| Compound | Space group | Case | experimental value | Method | Calculated band gap [eV] |
|---|---|---|---|---|---|
| Al3HfNiRh2Ti2 | Amm2, orthorhombic | - | - | HSE | 0.0 |
| Ta2Ru2IrCo3 | C2/m | - | - | HSE | 0.0 |
| CdHg2Se5Zn2 | I-4m2, tetragonal | - | - | GGA-PBEsol | 0.0 |
| LaAg2GeSi | I4mm | +1.2% biaxial strain in the (001) plane | - | HISS | 0.0 |
| Al2GeNi2 | P-3m1, trigonal | - | - | HSE | 0.0 |
| CsBe4P3 | P4/mmm | +1% uniaxial strain along [100] | - | GGA-PBEsol | 0.7 |
| AgSnY2 | Fm-3m, cubic | - | - | HSEsol | 0.0 |
| AuZn5 | P-62m, hexagonal | (0001) plane strained biaxially by -1.5% | - | GGA-PBEsol | 0.0 |
| B3Ca4LaO10 | Cm, monoclinic | - | - | evGW0@r²SCAN | 6.9 |
| AsGa2Sb | P-4m2, tetragonal | (001) biaxial strain, ε_∥ = +2.25%, ε_⊥ = 0 | unstrained GaAs0.5Sb0.5 (alloy, F-43m): band gap = 0.81 eV | HSE | 0.5 |
| Hg3MgS4 | P-4m2, tetragonal | - | - | GGA-PBEsol | 0.2 |
| MgSeTeZn | R3m, rhombohedral | (0001) plane strained biaxially by +1.6% | - | HSE | 2.5 |
| ilmenite O3SnTi | - | - | band gap = 1.82 eV (powder, diffuse reflectance) | r²SCAN | 1.4 |
| BrCsF2 | R-3m, rhombohedral | - | - | OFR2 | 3.1 |
| Mo2Si | I4/mcm, tetragonal | [100]–[001] shear strain: +5.4% | - | HSE | 0.0 |
| Ge12Si3Sn | P3m1, trigonal | (0001) biaxial strain, ε_∥ = +3%, ε_⊥ = 0 | - | GFN1-xTB (tight binding) | 0.0 |